r2SCAN+rVV10 gives ordered Ge0.1Si0.9 in R3m (under biaxial strain of +1.5% in the (0001) plane) a theoretical direct band gap of 1.389 eV.

PBE gives A-type Y2O3 in P-3m1 a theoretical direct band gap of 4.450 eV. In the lab, Y2O3 (cubic, Ia-3) shows a band gap of 5.6 eV.

r2SCAN+D4 predicts that willemite-II Si3N4 in I-43d (+1.12% shear strain between [001] and [110]) has a theoretical direct band gap of 4.858 eV. Measurements on unstrained Si3N4 (cubic spinel, Fd-3m) find a band gap of 4.8 eV (powder, soft X-ray absorption and emission spectroscopy).

HSEsol predicts that CdI2-type SiS2 in P-3m1 has a theoretical direct band gap of 2.803 eV.